First-principles data

According to MACE-MPA-0 (machine-learned potential), CuPS<sub>2</sub> in R3m has a heat of formation of -0.02 eV atom⁻¹.
At the AM05 level, IrPt4Ni3 in I4/mmm (remark: doubtful: it includes the strain energy of another functional's geometry) shows a heat of formation of -0.03 eV atom⁻¹.
At the revTPSS level, Y<sub>2</sub>Ru<sub>3</sub>Cu in R-3m (remark: doubtful: it includes the strain energy of another functional's geometry) shows a heat of formation of -0.23 eV atom⁻¹.
At the GGA-PBEsol level, Cs<sub>2</sub>BaCdAs<sub>2</sub> in C2 shows a heat of formation of -0.58 eV atom⁻¹.
At the PET-OMat-S (machine-learned potential) level, Ti2NbVSi4 in Pmmm shows a heat of formation of -0.43 eV atom⁻¹.
According to rVV10, ordered SnS<sub>1.5</sub>Te<sub>0.5</sub> in P3m1 has a heat of formation of -0.34 eV atom⁻¹.
In the lab, LiTaO3 (R3c) shows a formation enthalpy of -1416 kJ/mol (rhombohedral, powder, 298 K, oxide melt solution calorimetry with thermochemical cycle). At the RPA@r²SCAN level, LiNbO3-type lithium metatantalate (remark: doubtful: it includes the strain energy of another functional's geometry) shows a heat of formation of -2.90 eV atom⁻¹.
According to HSE, ordered Mg<sub>0.5</sub>Zn<sub>0.25</sub>Hg<sub>0.25</sub>Te in Aem2 has a heat of formation of -0.73 eV atom⁻¹.
According to GGA-PBEsol, Zn<sub>2</sub>SnSSe<sub>2</sub> in Imm2 has a heat of formation of -0.42 eV atom⁻¹.
According to r²SCAN, La<sub>4</sub>AuAg<sub>2</sub>In in R-3m has a heat of formation of -0.53 eV atom⁻¹.
According to HSE, Mg<sub>4</sub>Au<sub>3</sub>In in R-3m (remark: doubtful: it includes the strain energy of another functional's geometry) has a heat of formation of -0.46 eV atom⁻¹.
At the GGA-PBEsol level, PdTaF<sub>6</sub> in Fm-3m shows a heat of formation of -2.44 eV atom⁻¹.
According to SevenNet-0 (machine-learned potential), NbWMo4 in Cmmm has a heat of formation of -0.11 eV atom⁻¹.
At the r²SCAN+D3(BJ) level, Hf4ZrS9Te in P3m1 shows a heat of formation of -1.79 eV atom⁻¹.
According to r²SCAN, Sc4AsO4 in I4/m has a heat of formation of -3.04 eV atom⁻¹.
At the r²SCAN level, V<sub>3</sub>GaC<sub>2</sub> in P6<sub>3</sub>/mmc shows a heat of formation of -0.64 eV atom⁻¹.